Computed values

Calculations on TiTa2Ge6 (C222) (+1.6% uniaxial strain along [001]) with r2SCAN yield a volume of 16.1 Å³/atom.

With GFN1-xTB (tight binding), we obtain for Ga4P3Bi (I-42m) a volume of 25.7 Å³/atom.

Calculations on rhombohedral Al$_{2}$InN$_{7}$Sc$_{4}$ (R-3m, no. 166) (at 3 GPa) with r2SCAN yield a volume of 10.6 Å³/atom.

Calculations on orthorhombic Ba$_{3}$O$_{9}$Ti$_{2}$Zr (Amm2, no. 38) ((001) in-plane biaxial strain of -1%) with PBEsol yield a volume of 13.1 Å³/atom.

Calculations on orthorhombic HgNa (Pmma, no. 51) (pressure: 4 GPa, input geometry: Pmma) with r2SCAN yield a volume of 21.6 Å³/atom. Experiment gives HgNa (Cmcm) at ambient pressure a volume of 25.26 Å³/atom (diffraction).

With PBEsol, we obtain for Pt5Ni3 (P4/mmm) (no spin) a volume of 13.3 Å³/atom.

Calculations on trigonal O$_{9}$PbSn$_{2}$Sr$_{3}$ (P-3m1, no. 164) (at 16 GPa) with r2SCAN yield a volume of 12.9 Å³/atom.

With r2SCAN, we obtain for Fe2PdCo6 (C2/m) a volume of 11.6 Å³/atom.

Calculations on cubic O$_{3}$SrV with r2SCAN yield a volume of 11.3 Å³/atom. Measurements on it find a volume of 11.35 Å³/atom (diffraction).

Calculations on trigonal B$_{4}$BiP$_{2}$Sb (P3m1, no. 156) with PBEsol yield a volume of 15.1 Å³/atom.

Calculations on rhombohedral AgAu$_{2}$In$_{2}$Pt (R3m, no. 160) (at 1.5 GPa) with HSE06 yield a volume of 21.1 Å³/atom.

Calculations on ZnScAlSe2Te2 (C2) with PET-MAD-S 1.6 (machine-learned potential) yield a volume of 29.6 Å³/atom.

Calculations on Mg2Hg3S2Te3 (R3m) with r2SCAN yield a volume of 30.6 Å³/atom.

With PBEsol, we obtain for tetragonal CoInNi$_{2}$ (I-4m2, no. 119) a volume of 12.5 Å³/atom.

Calculations on rhombohedral BGaIn$_{2}$N$_{4}$ (R3m, no. 160) with HSE06 yield a volume of 12.0 Å³/atom.

Calculations on tetragonal AsOYZn (P4/nmm, no. 129) with HSE06 yield a volume of 17.3 Å³/atom.

Calculations on orthorhombic IrMo$_{3}$PtRu (Amm2, no. 38) (at 16 GPa) with PBEsol yield a volume of 13.9 Å³/atom.

Calculations on hexagonal HfMoSi (P-62m, no. 189) with PBEsol yield a volume of 16.1 Å³/atom.

Calculations on LaZnSi2 (P21/m) with r2SCAN yield a volume of 20.0 Å³/atom.

Calculations on monoclinic GeSi$_{8}$Sn$_{3}$ (Cm, no. 8) (-1.5% [001] uniaxial strain) with LDA yield a volume of 24.1 Å³/atom.

Calculations on BaAu2SiS3Se (P1) with SG4 yield a volume of 24.1 Å³/atom.

With HSE06, we obtain for orthorhombic Al$_{6}$NiRh$_{3}$ (Amm2, no. 38) (at 8 GPa) a volume of 12.8 Å³/atom.

Calculations on orthorhombic Fe$_{3}$Re$_{13}$ (Amm2, no. 38) with MACE-MPA-0 (machine-learned potential) yield a volume of 14.3 Å³/atom.

Calculations on rhombohedral C$_{4}$NV$_{4}$W (R-3m, no. 166) with r2SCAN+rVV10 yield a volume of 9.1 Å³/atom.

With LDA, we obtain for cubic MgMnPtRh (F-43m, no. 216) a volume of 13.8 Å³/atom.

With SevenNet-0 (machine-learned potential), we obtain for Co4Al3Si (P4/mmm) (at 10 GPa) a volume of 10.9 Å³/atom.

With HISS+SOC, we obtain for blue gold (AuIn$_{2}$) ((110) in-plane biaxial strain of +3%) a volume of 23.7 Å³/atom. Measurements on unstrained AuIn2 (Fm-3m) find a volume of 22.91 Å³/atom (diffraction).

Calculations on tetragonal Mo$_{5}$Ti$_{3}$ (P4/mmm, no. 123) ((110) in-plane biaxial strain of -1.2%) with PET-OMat-S (machine-learned potential) yield a volume of 15.7 Å³/atom.

With PBEsol, we obtain for InS (Pnnm) (-3% uniaxial strain along [100]) (remark: doubtful: it relaxed to a cell whose proportions differ from the given one's by over 8%) a volume of 22.6 Å³/atom. Measurements on unstrained InS (Pnnm) find a volume of 23.29 Å³/atom (diffraction).

Calculations on monoclinic AsPSe$_{8}$Ti$_{2}$ (C2/m, no. 12) ((001) in-plane biaxial strain of -3.6%) with r2SCAN+D3(BJ) yield a volume of 21.1 Å³/atom.

With LDA, we obtain for tetragonal BrCN (P4/nmm, no. 129) a volume of 20.5 Å³/atom.

Calculations on tetragonal AgCuS$_{4}$SiZn (I-4, no. 82) with HSE06 yield a volume of 19.6 Å³/atom.